First-principles data

Measurements on WSSe (P3m1) find an optical gap of 1.9 eV (film, 1 layer, 0 K, photoluminescence).
Task: estimate the HSE06 result for a two-dimensional structure of 2H-WSSe (space group P6$_3$mc) (1 monolayer).
Answer: calculated energy band gap 2.4 eV

Q: What does LDA give for In2GaAlSbAs3 (space group Pmm2)?
A: The calculated energy band gap is 0.2 eV.

Task: estimate the r2SCAN result for HfCdCl6 (space group R-3m).
Answer: calculated energy band gap 4.3 eV

Task: estimate the HSE06@PBE result for a film with its surfaces parallel to the (11-20) planes of ordered Ga$_{0.5}$Al$_{0.5}$N (~8 Å thick, outermost Ga replaced by In).
Answer: calculated energy band gap 2.3 eV

Q: What does PBEsol give for the (11-20) surface of Ga2AlAsSb2 (space group P3m1) (6.4 Å film) (remark: doubtful: the gap is so narrow that the bands may be crossed or inverted)?
A: The calculated energy band gap is 0.0 eV.

Experimentally, bulk ZnS (2H, P63mc) has a band gap of 3.91 eV (2 K, gap at Gamma).
Q: What does GLLB-SC give for the (10-10) surface of wurtzite ZnS (space group P63mc) (13.1 Å film)?
A: The calculated energy band gap is 4.0 eV.

Q: What does PBEsol give for Al6As3SbP2 (space group Cm)?
A: The calculated energy band gap is 1.1 eV.

Q: What does PBEsol give for the (010) facet of Al$_4$P$_2$AsSb (space group Cm) (8.1 Å slab)?
A: The calculated energy band gap is 1.1 eV.

Measurements on Cd0.25Zn0.75O (alloy, P63mc) find a band gap of 2.46 eV (film, near-band-edge luminescence).
Q: What does PBE0@PBE give for the (010) facet of ordered Cd$_{0.25}$Zn$_{0.75}$O (space group Cm) (6.6 Å slab)?
A: The calculated energy band gap is 3.4 eV.

Q: What does HSE06@PBE give for the (11-20) surface of GaBP2 (space group P3m1) (3.5 Å film)?
A: The calculated energy band gap is 2.0 eV.

Task: estimate the PBEsol result for Sc$_2$GaAl$_3$N$_6$ (space group Cm).
Answer: calculated energy band gap 2.9 eV

Q: What does optB88-vdW give for CaF2-type CoSi$_2$?
A: The calculated energy band gap is 0.0 eV.

Task: estimate the HSE06@PBE result for ordered W$_{0.5}$Mo$_{0.5}$Te$_2$ (space group Pmmn).
Answer: calculated energy band gap 1.2 eV

Q: What does LDA give for Au$_2$CuSn$_3$ (space group P-6m2)?
A: The calculated energy band gap is 0.0 eV.

Experiment gives bulk HgSe (F-43m) a band gap of 0.0 eV (zero-gap material).
Q: What does LDA give for the (110) facet of zinc blende HgSe (4.3 Å slab)?
A: The calculated energy band gap is 1.1 eV.

Q: What does HSE06@PBE give for Cd$_3$F$_2$Br$_4$ (space group I4/mmm)?
A: The calculated energy band gap is 3.0 eV.